Crystal, Space group, System, Method, Remark, Result, measured
ThHfZr2C4, R3m, -, r2SCAN, -, magnetic moment per atom 0.0 μB per atom, -
Sc3MgC4, Immm, -, r2SCAN, -, heat of formation -0.5 eV/atom, -
orthorhombic SrYPd2, Amm2, -, r2SCAN, -, calculated density 6.55 g/cm^3; ΔE vs. competing phases 65 meV atom⁻¹; crystal binding energy relative to isolated atoms 4.23 eV/atom; D(E_F) 0.49 per eV per atom, -
Mg3Au6In, P21/m, -, PBEsol, -, magnetic moment per atom 0.0 μB per atom, -
CeCoAl4, Pmma, -, PBEsol, -, heat of formation -0.5 eV/atom, -
orthorhombic SrGa2B2O7, Cmcm, (110) face, r2SCAN, -, surface energy σ 1.0 J/m2, -
tetragonal PtSnO4, I41md, -, HSE06, -, calculated minimum direct band gap 2.72 eV; calculated band gap in the presence of spin-orbit coupling 2.69 eV; calculated density 9.21 g/cm^3; ΔE vs. competing phases 6 meV atom⁻¹, -
LaAu2In4, Pnma, neutral La vacancy, r2SCAN, -, vacancy-induced change in total magnetic moment 0.00 Bohr magnetons, -
orthorhombic SrRu2B2, Fddd, -, r2SCAN, -, heat of formation -0.4 eV/atom, -
tetragonal RbZn11, I41/amd, -, r2SCAN, -, magnetic moment per atom 0.0 μB per atom, -
orthorhombic ordered TbGe0.25Si0.75, Pmm2, (001) face, RPBE, -, RPBE adsorption energy of O -1.47 eV, -
SmCu6In6, Immm, (112) surface, r2SCAN, -, surface energy σ 1.1 J/m2, -
triclinic Lu15Bi16ReO48, P1, (001) face, r2SCAN, may be polar, surface energy σ 1.0 J/m2, -
tetragonal Rh2HfGa, I4/mmm, (100) face, r2SCAN, -, work function Φ 4.2 eV, -
trigonal MgPt15Si24, P3m1, -, r2SCAN, -, calculated density 9.35 g/cm^3; ΔE vs. competing phases 76 meV atom⁻¹; crystal binding energy relative to isolated atoms 5.44 eV/atom; D(E_F) 0.23 per eV per atom, -
monoclinic Co6C13O12S2, Cc, -, r2SCAN+rVV10, -, bulk elastic modulus 11 GPa, -
triclinic MgGe4V2O12, P1, (011) face, r2SCAN+U, with the H2O split, H2O adsorption energy at a metal or metalloid cation site -0.98 eV; relative energy of adsorption ΔE_ad(H2O) − ΔE_ad(NH3) at a surface metal or metalloid ion 0.08 eV, -
rhombohedral HgIn4P4S, R3m, -, r2SCAN+rVV10, -, calculated band gap 0.8 eV, -
cubic BaSnO3, -, -, HSE06, -, "electron complexity factor (HSE06) 1; effective mass m* of electrons along the axis of smallest mass from the HSE06 hybrid functional 0.21 m_e; HSE06 electron effective mass along the heaviest direction 0.21 m_e; assured electron Fermi-surface complexity factor N_v*K* at the HSE06 level 1; assured conduction-band density of states effective mass at the HSE06 level 0.21 m_e; minimum direct CB1–CB2 splitting near the CBM (HSE06, up to 5 eV) 3.92 eV", -
orthorhombic SiS, Cmc21, -, r2SCAN+D4, -, calculated density 2.24 g/cm^3; ΔE vs. competing phases 76 meV atom⁻¹, SiS (phase not stated): density = 1.85 g/cm³
orthorhombic Pd2SnBi, Pmmn, (001) face, r2SCAN+rVV10, -, surface energy σ 0.9 J/m2, -
tetragonal Ti2TaTl, P4/mmm, (001) face, r2SCAN, "on the Ti side of (001), nearest to Ti", r2SCAN activation energy for dissociation of adsorbed H2O 0.14 eV; energy of the H2O dissociation transition state with the r2SCAN functional -0.688 eV, -
orthorhombic Cd2ZnS3, Imm2, -, HSE06, -, calculated minimum direct band gap 2.37 eV; calculated band gap in the presence of spin-orbit coupling 2.35 eV, -
ThCr2Si2-type LaCo2P2, I4/mmm, -, r2SCAN, the magnetic order is undecided, magnetic moment per atom 0.0 μB per atom, "net moment = 0.184 μB/atom (at 2 K, from Arrott plots of the magnetisation, on a single crystal)"
orthorhombic La2Rh3Sn5, Ibam, pair: Rh Sn, a learned potential, -, "minimum MLIP antisite pair formation energy (cells relaxed with the MLIP, not with DFT) 2.03 eV; energy above the parent crystal of the most favorable other chemical ordering, from a machine-learning interatomic potential in cells optimized by it and not by DFT (smallest cells, or any if clearly below the parent) 100 meV atom⁻¹", -
monoclinic ScAl31Sb16P16, C2, (210) face, r2SCAN, -, surface energy σ 0.8 J/m2, -
hexagonal HfMoNi6, P-6m2, (0001) face, r2SCAN, "on the MoNi3 side of (0001), with the saddle 0.32 eV below the gas", r2SCAN E_act for surface dissociation of H2 (gas-phase initial state) 0 eV, -
CaLaAlO4, P212121, -, a fit to the RPA's screening (on r2SCAN's bands), -, inverse screening length 1.37 Å⁻¹, -
RhGe, Pnma, (111) surface, r2SCAN, -, work function Φ 4.4 eV, -
YMgIr, Pnma, -, r2SCAN, -, calculated density 8.28 g/cm^3; ΔE vs. competing phases -43 meV atom⁻¹; crystal binding energy relative to isolated atoms 5.03 eV/atom; D(E_F) 0.41 per eV per atom, -
tetragonal Ga2BiP, I-42d, gallium-site manganese, "r2SCAN, against HSE06's band edges", -, acceptor level above the VBM 0.03 eV; depth ΔE of the deepest defect level from the closer of E_c and E_v 0.03 eV, -
orthorhombic CaIrSn, Pnma, -, r2SCAN+rVV10, -, bulk elastic modulus 102 GPa, -